Calculated properties

According to r2SCAN, orthorhombic BaRhO3 in Pnma, #62 has an average volume per atom of 14.8 Å³/atom. In experiments on BaRhO3 (P63/mmc), the volume is 13.78 Å³/atom (diffraction). At the r2SCAN level, orthorhombic MoOs8Ir in Amm2, #38 shows a heat of formation of -0.06 eV/atom. According to r²SCAN+rVV10, hexagonal InZrSbO6 in P6322, #182 has a density ρ of 6.30 g cm⁻³, a ΔE vs. competing phases of 175 meV atom⁻¹ and a cohesive energy per atom of 5.45 eV/atom. At the r²SCAN+rVV10 level, monoclinic BiRu2O5 in P2/m, #10 (remark: the magnetic order is undecided) shows a net magnetization of 0.05 μB/atom. According to r2SCAN, In3O5 in P3 (remark: the magnetic order is undecided) has a net magnetization of 0.04 μB/atom. According to r²SCAN+U, FeP2O7 in P21 has a heat of formation of -2.06 eV/atom. At the r2SCAN level, the (103) face of tetragonal Fe3Co2Be in P4/mmm, #123 shows an E_surf of 2.49 J/m2. According to r2SCAN, monoclinic Li4IrO4 in P2/c, #13 (remark: the magnetic order is undecided) has a net magnetization of 0.11 μB/atom.